DFT results

Calculations on Sc6WO12 (space group R-3) with DD-RSH-CAM yield a calculated bandgap energy of 5.6 eV. With HSE, we obtain for L12 VPt3 (uniaxial strain ∥ [111]: -2%) a calculated bandgap energy of 0.0 eV. With HSE, we obtain for Ga7NP3Sb3 (space group R3m) (in the unit cell of Ga7NP3As3) a calculated bandgap energy of 0.0 eV. Measurements on BiInSe3 (alloy, R-3m) find a band gap of 0.85 eV (film, optical). Calculations on BiInSe3 (space group P21/m) with LDA yield a calculated bandgap energy of 0.5 eV.